## FeNi7B4 (Cmm2)
OFR2 results
volume: 9 Å³/atom

## Cs2MnF4 (I4/mmm)
HSE06 hybrid DFT results
largest spin moment on one atom: 4.647 μB

## ordered HgSe0.6Te0.4 (Imm2), at 1 gigapascals
BEEF-vdW results
volume: 33 Å³/atom

## Ca6SO2I6 (P-31m)
r2SCAN+D3(BJ)-ATM results
lowest optical phonon at the zone centre (negative if imaginary): 26.60 cm⁻¹
mean electronic relative permittivity: 4.085
long-wavelength refractive index (mean over directions): 2.021
birefringence (extraordinary less ordinary index): -0.071

## FeNbF6 (Fm-3m), spins ferromagnetic
DFT-LDA results
net magnetic moment: 0.4 μB/atom

## LaCu3Al2 (P6/mmm)
DFT (PBEsol) results
formation energy: -0.3 eV/atom

## TiTaMn4 (F-43m)
SOGGA results
net magnetic moment: 0.4 μB/atom

## CdSnAsSb (Cc)
MACE-MPA-0 (machine-learned potential) results
shear modulus (Hill average): 12.33 GPa
Young's modulus (Hill average): 33.60 GPa
Poisson's ratio (Hill average): 0.362
longitudinal speed of sound in a polycrystal: 3.235 km/s
transverse speed of sound in a polycrystal: 1.502 km/s
elastic Debye temperature: 157.8 K

## Hg2SO4 (P2/c), uniaxial [010] strain of -1.6%
r2SCAN+D3(BJ) results
volume: 17 Å³/atom
measured: unstrained Hg2SO4 (P2/c): volume 16.59 Å³/atom (295 K, diffraction)

## C2H10N2O5 (P21212), +0.8% biaxial strain in the (100) plane
r2SCAN+D3(BJ) results
calculated band gap: 3.8 eV

## TiCoRhSi (Cmmm)
DFT (PBEsol) results
volume: 13 Å³/atom

## Ce3Pt4Ge2Si2 (Immm)
PET-OMat-S (machine-learned potential) results
lowest optical phonon at the zone centre (negative if imaginary): 24.37 cm⁻¹

## GeC (P-4m2)
LAK results
density of states within about 0.2 eV of the Fermi level: 0.195 states/eV per atom

## C8H8N18O8 (P-1)
HSE06+D3 results
calculated smallest direct gap: 2.967 eV
hole mass (harmonic mean over directions): 5.327 m_e

## Na2CdSTe (P3m1)
DFT (PBEsol) results
bulk modulus: 28 GPa

## CaAg2O4 (I41/a)
MACE-MPA-0 (machine-learned potential) results
volume: 13 Å³/atom

## BaCuMnSe3 (P21/m)
HSE06 hybrid DFT results
largest spin moment on one atom: 4.148 μB

## Pb2GeO4 (I4/mmm)
HSE06 hybrid DFT results
density: 9.597 g/cm³
mean distance to the nearest neighbour: 2.111 Å
lattice constant a: 3.853 Å
lattice constant c: 12.85 Å
mean distance from the Pb site to its 9 nearest neighbours: 2.699 Å

## Pb2Hg3SeTe4 (Immm)
SevenNet-0 (machine-learned potential) results
remark: without LO-TO splitting
highest zone-center phonon frequency: 122 cm-1

## α-N (Pa-3), at 1.5 gigapascals
mTASK results
remark: doubtful: the result may owe much to the strain of another method's geometry
calculated smallest direct gap: 9.514 eV
measured: N2 (Pa-3): optical gap 8.5 eV (film, 6 K, VUV absorption)

## Ir4As4TeS3 (R3)
r2SCAN meta-GGA results
mean electron effective mass: 0.76 m_e

## Co3Ga (Immm)
PBEsol+SOC results
calculated band gap: 0.0 eV

## Mo3Cr2 (P4/mmm)
DFT-LDA results
density of states within about 0.2 eV of the Fermi level: 0.642 states/eV per atom

## ordered Mg0.5Zn0.5Se (P-6m2), +3% [0001] uniaxial strain, lateral dimensions fixed
DFT-LDA results
energy relative to the unstrained cell: 5.775 meV/atom
uniaxial stress, positive in tension: 2.553 GPa

## ZrSiC2 (P-4m2)
DFT (PBEsol) results
formation energy: 0.1 eV/atom

## Sr2OsBiO6 (R-3), at the lattice parameters of Ba2OsBiO6
GW (G₀W₀@r2SCAN) results
calculated band gap: 1.6 eV

## C5H3ClN2O2 (P1), at 8 gigapascals
HSE06+D3(BJ) results
calculated smallest direct gap: 3.343 eV

## MgZnGeSiAs4 (I-4)
r2SCANh results
calculated smallest direct gap: 1.806 eV

## Si5Ge3Sn2 (Cm)
SevenNet-0 (machine-learned potential) results
volume: 24 Å³/atom

## Rb2Sn3Te5 (C2/m)
r2SCAN+SOC results
remark: doubtful: it includes the strain energy of another functional's geometry
formation energy: -0.6 eV/atom

## SbB4N5 (I-4)
SevenNet-l3i5 (machine-learned potential) results
lowest optical phonon at the zone centre (negative if imaginary): 234.2 cm⁻¹

## Na2Ba2UO2S4 (P-1), uniaxial [001] strain of +2.4%
HSE06 hybrid DFT results
calculated band gap: 2.7 eV